Calculated properties

the La-Pd-Ni-Zn compound LaPdNiZn [R3m] was studied in r2SCAN meta-GGA, where its lowest optical phonon at the zone centre (negative if imaginary) equals 76.48 cm⁻¹.
BaCa2PAs [P4mm] was studied in HSE06 hybrid DFT, where its computed band gap equals 2.3 eV.
Mg3ZnSe4 (magnesium zinc selenide) [P-43m] was studied in DFT (PBEsol), where its formation energy equals -1.1 eV/atom.
Within HSE06 hybrid DFT, magnesium boron nitride [P4/mmm] (P = 16 GPa) is found to have a computed band gap of 1.3 eV.
Within DFT-LDA, HfZr2C (hafnium zirconium carbide) [Cmmm] is found to have a density of states within about 0.2 eV of the Fermi level of 0.600 states/eV per atom and a mean Fermi velocity of 3.949 10⁵ m/s.
the Hf-Mo compound Hf2Mo [Cmcm] (at the lattice parameters of Ta2Mo) was studied in HSE06 hybrid DFT, where its density of states within about 0.2 eV of the Fermi level equals 0.730 states/eV per atom.
Ba2ZrS2Te2 [I4/mmm] was studied in r2SCAN meta-GGA (remark: doubtful: the gap is so narrow that the bands may be inverted), where its electron effective mass equals 0.30 m_e.
Within r2SCAN meta-GGA, SnSi5C6 [P3m1] is found to have an electron effective mass of 0.46 m_e.
omega-tantalum was studied in HSE06 hybrid DFT, where its volume equals 18 Å³/atom. Measurements on Ta (P-421m) find a volume of 18.44 Å³/atom (295 K, diffraction).
Within DFT-LDA, YCo2Ge2 (yttrium cobalt germanide) [I4/mmm] (+1.5% isotropic strain within the (001) plane) is found to have a density of states within about 0.2 eV of the Fermi level of 0.795 states/eV per atom, an energy relative to the unstrained cell of 4.256 meV/atom and a mean in-plane stress, positive in tension of 2.941 GPa.
Au3N [Pm-3m] was studied in MACE-MPA-0 (machine-learned potential) (remark: without LO-TO splitting), where its highest zone-center phonon equals 273 cm-1.
Cd2SSe [I-42d] was studied in DFT-LDA, where its computed smallest direct gap equals 0.593 eV.
CdHgSeTe [I2_12_12_1] was studied in r2SCAN meta-GGA, where its lowest optical phonon at the zone centre (negative if imaginary) equals 17.70 cm⁻¹.
Within vdW-DF-cx, LiHgBiF6 (lithium mercury bismuth fluoride) [P3] (+1% axial strain along [0001] at fixed cross-section) is found to have a computed band gap of 3.0 eV.
Within MS2, TaIr [P4/mmm] is found to have a density of states within about 0.2 eV of the Fermi level of 0.715 states/eV per atom and a mean Fermi velocity of 6.529 10⁵ m/s.
Na3InI3Cl3 [P1] was studied in r2SCAN meta-GGA, where its mean distance from I to its 4 nearest neighbours equals 3.221 Å.
Ta2NbC2Si [I4mm] was studied in vdW-DF3-opt2, where its computed band gap equals 0.0 eV.
LaYLuAlO6 [R3] was studied in r2SCAN+D3(BJ) (remark: doubtful: it includes the strain energy of another functional's geometry), where its energy of mixing from Y2LuAlO6 and La2LuAlO6 in the R-3 structure equals 5.419 meV/atom.
Within vdW-DF3-opt1, CsBeAs (cesium beryllium arsenide) [P-6m2] is found to have a lowest optical phonon at the zone centre (negative if imaginary) of 71.73 cm⁻¹.
Within DFT (PBEsol), the W-Nb compound W3Nb [Ama2] is found to have a volume of 16 Å³/atom.
NiAs-type aluminum arsenide [P6_3/mmc] (+1% uniaxial strain parallel to [0001]) was studied in DFT-LDA, where its density of states within about 0.2 eV of the Fermi level equals 0.215 states/eV per atom, its mean Fermi velocity equals 6.457 10⁵ m/s, its energy relative to the unstrained cell equals 0.673 meV/atom and its uniaxial stress, positive in tension equals 1.128 GPa.
the Sr-Ir-Ni compound SrIrNi [Imma] was studied in r2SCAN meta-GGA, where its volume equals 18 Å³/atom.
Co2FeAl [Fm-3m] (-1% biaxial strain in the (001) plane) was studied in SevenNet-0 (machine-learned potential), where its volume equals 12 Å³/atom.
Within HISS, AgCuF6 [R-3] (+1.2% biaxial strain in the (11-20) plane) is found to have a computed band gap of 3.5 eV.
GaAl3N3Sb [P3m1] was studied in r2SCAN+rVV10, where its lowest optical phonon at the zone centre (negative if imaginary) equals 37.96 cm⁻¹.
Within HSE06+D3(BJ), Nb2SO3 [Pm] is found to have a volume of 14 Å³/atom.
Within HSE06 hybrid DFT, the La-Ag-Bi compound LaAgBi2 [P4/nmm] (remark: without LO-TO splitting) is found to have a highest zone-center phonon of 125 cm-1.
Within r2SCAN meta-GGA, the La-Pt-In compound La4PtIn3 [Pmm2] (at the lattice parameters of La4NiIn3) is found to have a lowest optical phonon at the zone centre (negative if imaginary) of -25.22 cm⁻¹.
BaCu2GeS3Se [P1] was studied in PET-MAD-S 1.6 (machine-learned potential), where its volume equals 23 Å³/atom.
Within HSE06 hybrid DFT, ScIrRhSi2 (scandium iridium rhodium silicide) [I-4m2] is found to have a bulk modulus of 193 GPa.
CaTaO3 (calcium tantalum oxide) [Imma] was studied in MACE-MPA-0 (machine-learned potential), where its volume equals 13 Å³/atom.
the Li-Ni-Al compound LiNiAl2 [Fm-3m] was studied in MS0, where its volume equals 12 Å³/atom.